[DFT-PBEsol] Fe₂PtNi [Pmmm, #47]: ΔH_f = -0.12 eV atom⁻¹
[PBE+D3(BJ)] bismuth selenide iodide (BiSeI) [Pnma, #62]: cell volume per atom = 31.9 A^3/atom [experimental value: volume = 32.34 Å³/atom (293 K, diffraction)]
[DFT (LDA)] cubic perovskite lead(II) titanate: hole conductivity effective mass (directional harmonic mean) = 0.423 m_0
[DFT-PBEsol] Zr₂N₂O [P2₁/m, #11], -3% biaxial strain in the (001) plane: calculated smallest direct gap = 1.518 eV
[DFT-PBE] BePO₃, free-standing 2D crystal: E_vac − E_CBM = 3.37 eV
[DFT-PBEsol] SnSi₃CGe₃ [Amm2, #38], +1% uniaxial strain along [010]: distance from Ge to its farthest first-shell neighbor = 2.658 Å
[DFT-r2SCAN] MgHg₂Te₃ [I4̄m2, #119], -2.4% uniaxial strain along [110]: energy difference ΔE with respect to the unstrained lattice = 1.390 meV/atom, applied uniaxial stress (σ > 0 for tension) = -0.513 GPa
[DFT-PBEsol] Sc2InGaO6 [P-3m1], +2% biaxial strain in the (0001) plane, other dimensions held: energy difference ΔE with respect to the unstrained lattice = 12.53 meV/atom, average of the two in-plane principal stresses (tension taken as positive) = 8.262 GPa